DFT results

strontium cadmium oxide SrCd₂O₃ (Immm), lattice fixed to that of SrZn₂O₃
functional: LDA (VWN)
remark: doubtful: the gap is so narrow that the bands may be crossed or inverted
calculated energy band gap: 0.05 eV

NiAs-type MgSe (P6₃/mmc), +1.5% biaxial strain parallel to (0001)
functional: PET-OMAD-S+D3(BJ) (machine-learned potential)
mean atomic volume: 19.9 Å³/atom

Ge1 O2 (Pbca)
functional: r²SCAN
remark: without LO-TO splitting
highest-frequency Γ mode without LO–TO splitting: 852 1/cm
measured: Ge1 O2 (rutile-type, P42/mnm): highest zone-centre phonon 873 cm⁻¹ (300 K, micro-Raman spectroscopy)

Ta-Cu compound Ta₃Cu (Pm3̄n), lattice fixed to that of Ta₃Au
functional: r²SCAN
mean nearest-neighbour distance: 2.684 Å
average nearest-neighbor distance at the 12-coordinate Cu site: 2.915 Å

Pt-Au-Ag-Zn compound PtAuAgZn (P4mm)
functional: HSE
θD^el: 230.6 K

scandium aluminum silver selenide Sc₃Al₂AgSe₈ (R3m)
functional: PET-MAD-S 1.6 (machine-learned potential)
ΔHf: -1.39 eV atom⁻¹

Ge1 Hf2 Si1 Ta2 (P4mm)
functional: optB88-vdW
mean atomic volume: 18.0 Å³/atom

hafnium zirconium nitride Hf₂ZrN₂ (R3m)
functional: M11-L
DOS near EF (about ±0.2 eV): 0.489 states/eV per atom